{"formula": "hexagonal AlB2", "sg": "#191", "xc": "Meep, on r2SCAN", "image contrast of the mask's dense lines [%]": 96.3, "mask's best-focus shift between two pitches [nm]": 4.7}
{"formula": "rhombohedral Ca3GeSe4", "sg": "#166", "xc": "HSE06", "calculated band gap [eV]": 2.27}
{"formula": "PbLa3Pd3AuO10", "sg": "Pm", "xc": "r2SCAN", "formation energy from the elements [eV atom⁻¹]": -1.98}
{"formula": "cubic TiZr7N8", "sg": "#225", "xc": "r2SCAN", "magnetic moment [μB/atom]": 0.00}
{"formula": "hexagonal CuYO2", "sg": "#187", "xc": "r2SCAN+U", "calculated minimum direct band gap [eV]": 2.74}
{"formula": "monoclinic MoTiGdO6", "sg": "#14", "xc": "r2SCAN+U", "remark": "without LO-TO splitting", "top zone-centre optical mode [cm⁻¹]": 840}
{"formula": "orthorhombic LiN", "sg": "#62", "xc": "a learned potential, on a structure that the potential relaxed and DFT didn't", "V_MLIP (MLIP-relaxed geometry, not DFT-relaxed) [Å³/atom]": 8.42, "E_f (MLIP energy and geometry, not DFT-relaxed) [eV atom⁻¹]": -0.252, "ML-potential decomposition energy (negative if stable, structure relaxed by the potential and not by DFT) [meV per atom]": 61}
{"formula": "trigonal MoZrTeSeS2", "sg": "#164", "case": "temperature: 300, bands: hse06, doping: 20", "xc": "Boltzmann transport in two models of scattering (r2SCAN's bands fitted to HSE06's, with spin-orbit coupling)", "two-signed thermoelectric power at room temperature [uV/K]": 43}
{"formula": "trigonal Al2Zn2CaGe2", "sg": "#164", "xc": "r2SCAN", "300 K resistivity of 8-nm-wide square nanowires calculated with the r²SCAN functional [μΩ·cm]": 38.7}
{"formula": "rhombohedral IrFeO2", "sg": "#166", "xc": "r2SCAN+U", "maximum on-site magnetic moment [μB]": 3.84, "magnetization [T]": 1.13, "absolute value of the spin polarization at EF [%]": 41, "energetic preference for ferromagnetism over the lowest-lying alternative ordering [meV per magnetic atom]": 32}
{"formula": "monoclinic Zn3As2", "sg": "#15", "xc": "r2SCAN", "formation energy from the elements [eV atom⁻¹]": -0.18, "measured": "Zn3As2 (phase not stated): formation enthalpy -133.9 kJ/mol, or -0.2776 eV/atom (298 K)"}
{"formula": "tetragonal Nb2TaB3O12", "sg": "#141", "xc": "r2SCAN", "density [g/cc]": 6.15, "energy above the lowest-energy combination of other phases [meV per atom]": 0, "atomization energy per atom [eV atom⁻¹]": 6.92}
{"formula": "GaI", "sg": "Cmcm", "xc": "rev-vdW-DF2", "density [g/cc]": 5.06, "energy above the lowest-energy combination of other phases [meV per atom]": -33}
{"formula": "schafarzikite-type MgSb2O4", "case": "temperature: 300", "xc": "derived from AMSET without the carriers' screening of phonons (r2SCAN's bands fitted to HSE06's, with spin-orbit coupling), and from the phonons' Boltzmann equation (r2SCAN)", "peak p-type ZT at 900 K with the lattice thermal conductivity scaled from 300 K": 0.32}
{"formula": "LiCoSiO4", "sg": "P4122", "xc": "r2SCAN+U", "magnetic moment [μB/atom]": 0.00}
{"formula": "rhombohedral YLa3O6", "sg": "#148", "xc": "r2SCAN", "calculated band gap [eV]": 4.32}
{"formula": "monoclinic Sc5Si2S3", "sg": "#12", "xc": "r2SCAN", "volume per atom [Å³/atom]": 18.9}
{"formula": "pyrite-type SnO2", "sg": "#205", "xc": "HSE06", "volume per atom [Å³/atom]": 11.0, "measured": "SnO2 (P42/mnm): volume 11.92 Å³/atom (diffraction)"}
{"formula": "Cd2ZnAsI3", "sg": "Pm", "xc": "r2SCAN+rVV10", "calculated band gap [eV]": 1.43}
{"formula": "monoclinic Mn3WDy3CaB16", "sg": "#6", "xc": "r2SCAN", "remark": "4f levels left out", "calculated band gap [eV]": 0.00}
{"formula": "orthorhombic Fe8Mn6V3TiSi6", "sg": "#47", "xc": "r2SCAN", "formation energy from the elements [eV atom⁻¹]": -0.35}
{"formula": "monoclinic V3HfO8", "sg": "#7", "xc": "Boltzmann equation in r2SCAN+U", "remark": "without scattering by spins", "κL,max/κL,min at room temperature from the r²SCAN+U phonon BTE": 1.25, "lowest directional κL at room temperature (r2SCAN+U, phonon BTE) [W m-1 K-1]": 2.48, "κl,avg at room temperature from r²SCAN+U [W m-1 K-1]": 2.70}
{"formula": "gamma-In2Se3", "sg": "P61", "xc": "a fit to the RPA's screening (on r2SCAN's bands)", "range-separation parameter of the model dielectric function [Å⁻¹]": 1.17}
{"formula": "orthorhombic Zn2AgTlAs2S6 (110) surface", "sg": "#23", "xc": "r2SCAN", "remark": "may be polar", "γ_surf [J/m2]": 0.49}
{"formula": "tetragonal Nb2TaHfC2N2", "sg": "#139", "xc": "r2SCAN", "formation energy from the elements [eV atom⁻¹]": -1.05}
{"formula": "Hg3FeS4", "sg": "Pmm2", "xc": "r2SCAN", "calculated band gap [eV]": 0.00}
{"formula": "cubic K2CsAs", "sg": "#225", "xc": "HSE06", "calculated minimum direct band gap [eV]": 1.73}
{"formula": "L-SbOF", "sg": "#62", "xc": "HSE06", "volume per atom [Å³/atom]": 18.0, "measured": "volume 16.62 Å³/atom (diffraction)"}
{"formula": "orthorhombic ZrGd2O5", "sg": "#63", "xc": "r2SCAN", "density [g/cc]": 6.24, "energy above the lowest-energy combination of other phases [meV per atom]": 54, "atomization energy per atom [eV atom⁻¹]": 7.19}
{"formula": "tetragonal Sn2BeMgP4", "sg": "#82", "xc": "r2SCAN", "electronic part of the relative permittivity at the r²SCAN level": 9.18}
{"formula": "monoclinic Y4C7", "sg": "#14", "xc": "Boltzmann equation in r2SCAN", "r2SCAN BTE coherent share of κ_lat at room temperature [%]": 6.51, "mean relative phonon linewidth at room temperature (r2SCAN) [%]": 1.4}
{"formula": "BeAl2GeAs4", "sg": "I-42m", "xc": "HSE06", "calculated minimum direct band gap [eV]": 1.86, "calculated band gap with SOC [eV]": 1.37}